crystal  space group  case  observed  method  result
Ag2CuGaF6  C2/m  -  -  B1WC  calculated min. direct gap 2.663 eV
Ba2SrNb2O8  R-3m  on the lattice of Ba2SrV2O8  -  HSE06  calculated min. direct gap 6.292 eV
3R-MoS2  R3m  +1% uniaxial strain along [1-100]  -  HSE06+D3  calculated min. direct gap 2.226 eV; strain-induced change in total energy 1.139 meV/atom; uniaxial normal stress (compression negative) 2.232 GPa
ordered CdS₀.₆Te₀.₄  #119  -  -  r²SCANh  calculated min. direct gap 1.427 eV
SnGe₄Si₇  #156  -  -  HISS  calculated min. direct gap 0.937 eV; hole conductivity effective mass (directional harmonic mean) 0.208 m_e
rocksaline MoMgN₂  -  biaxial ε∥ = -4.5%, (101̄0) plane  -  AK13  calculated min. direct gap 1.438 eV
3R-WS2  R3m  -  smallest direct gap = 2.06 eV (3R, 77 K, A exciton transition energy, exciton binding not added)  HLE16  calculated min. direct gap 1.685 eV
alpha-PbO2-type SnO₂  #60  ε_biax = +2.4% in the (001) plane, all other strains zero  SnO2 (Pbcn): band gap = 3.74 eV (film, optical transmission)  HSE12  calculated min. direct gap 3.136 eV
LuNbS4  P2/c  -  -  sX-LDA  calculated min. direct gap 1.252 eV
cubic SnCa₂  #225  +2% strain along the [001] axis, no transverse cell relaxation  unstrained SnCa2 (Pnma): band gap = 0.9 eV (298 K)  PBEsol+SOC  calculated min. direct gap 0.555 eV
ZnPbSn2P3Sb  P1  -  -  PBE0  calculated min. direct gap 1.712 eV
HfZrS2Se2  Cm  -  -  MN12-SX  calculated min. direct gap 1.532 eV
Ga₂MgGeN₄  #121  uniaxial strain ∥ [001]: -0.5%  -  HSE06  calculated min. direct gap 3.438 eV; strain-induced change in total energy 0.120 meV/atom; uniaxial normal stress (compression negative) -0.663 GPa
BaGa2Te4  P4/nbm  -  -  r²SCAN50  calculated min. direct gap 3.285 eV
MoSeTe  R3m  -  -  HSE12  calculated min. direct gap 1.880 eV
Ga₂Zn₂O₅  #160  -  -  HSE06  calculated min. direct gap 3.001 eV
TaLaN₂O  #26  -  TaLaN2O (alloy, Imma): band gap = 2.0 eV (optical measurement)  GW (G0W0 from PBEsol)  calculated min. direct gap 2.247 eV
ordered In₀.₅Ga₀.₅N  #8  -  In0.5Ga0.5N (alloy, wurtzite, P63mc): band gap = 1.75 eV (film, 295 K, optical absorption)  GW (G0W0 from r²SCAN)  calculated min. direct gap 1.359 eV
GeCl₂  #19  -  -  mBEEF  calculated min. direct gap 2.975 eV
monoclinic Ga₂O₃  -  -  smallest direct gap = 4.9 eV (β, ARPES)  evGW0@PBEsol  calculated min. direct gap 4.417 eV
AgLiO₂  #53  keeping the PdAgO₂ lattice  -  HSE12s+SOC  calculated min. direct gap 2.385 eV
GaCdAsS  #160  biaxial ε∥ = -1%, (0001) plane  -  HSE06  calculated min. direct gap 1.460 eV
Zn₂Cd₂CaS₅  #160  -  -  r2SCAN  calculated min. direct gap 1.841 eV
SnPb2SiO8  P2/m  -  -  PBE0  calculated min. direct gap 2.334 eV